DFT results

| crystal | symmetry | case | functional | remark | polycrystalline P-wave velocity [km s⁻¹] | vt (polycrystal) [km s⁻¹] | elastic-constant Debye temperature TD [K] | experimental value |
|---|---|---|---|---|---|---|---|---|
| rubidium tin tribromide (RbSnBr3) | Pm-3m | - | PET-OMat-S (machine-learned potential) | - | 2.890 | 1.503 | 145.7 | - |
| B2 MgAg | - | - | PET-OMat-S (machine-learned potential) | - | 4.105 | 2.182 | 274.4 | - |
| NiO | Fm-3m | - | SevenNet-l3i5 (machine-learned potential) | not the ground state | 6.448 | 3.547 | 557.5 | longitudinal speed of sound 6.6 km/s (293 K), transverse speed of sound 3.68 km/s (293 K), Debye temperature 595 K (single crystal, calorimetric, low-temperature specific heat) |
| ThFe2 | Fd-3m | on the lattice of ThOs2 | DFT (r2SCAN) | doubtful | 3.520 | 2.030 | 251.6 | - |
| half-Heusler VFeSb | - | - | PET-OMat-S (machine-learned potential) | - | 5.437 | 2.791 | 368.2 | - |
| In3Sb2As | P3m1 | - | DFT (r2SCAN) | doubtful: the k-mesh, or the interpolation on it, may be too coarse | 3.633 | 1.886 | 196.0 | - |
| face-centered cubic copper | - | - | rVV10 | doubtful | 4.871 | 2.381 | 346.7 | longitudinal speed of sound 4700 m/s, or 4.7 km/s (typical value), transverse speed of sound 2.294 km/s (fcc, resonant ultrasound spectroscopy), Debye temperature 343 K (fcc) |
| ordered AlP0.25As0.5Sb0.25 | Cm | - | DFT (PBE) | - | 5.730 | 3.287 | 375.2 | - |
| antiperovskite Sr3SnO | - | - | MACE-MPA-0 (machine-learned potential) | - | 4.461 | 2.771 | 301.3 | - |
| chromium(II) hydride (CrH2) | Fm-3m | - | DFT (r2SCAN) | not the ground state; doubtful | 6.136 | 3.828 | 661.9 | - |
| rock salt cadmium monosulfide | Fm-3m | - | DFT (PBEsol) | - | 4.724 | 2.506 | 309.3 | CdS (P63mc): Debye temperature 219 K; CdS (hexagonal, class 6mm, P63mc): transverse speed of sound 1800 m/s (piezoelectrically stiffened shear mode v4D); CdS (hexagonal, point group 6mm, P63mc): longitudinal speed of sound 4500 m/s (single crystal, extensional mode) |
| ordered Ba0.5Sr0.5ZrO3 | Fm-3m | - | SevenNet-0 (machine-learned potential) | - | 7.003 | 3.973 | 532.0 | - |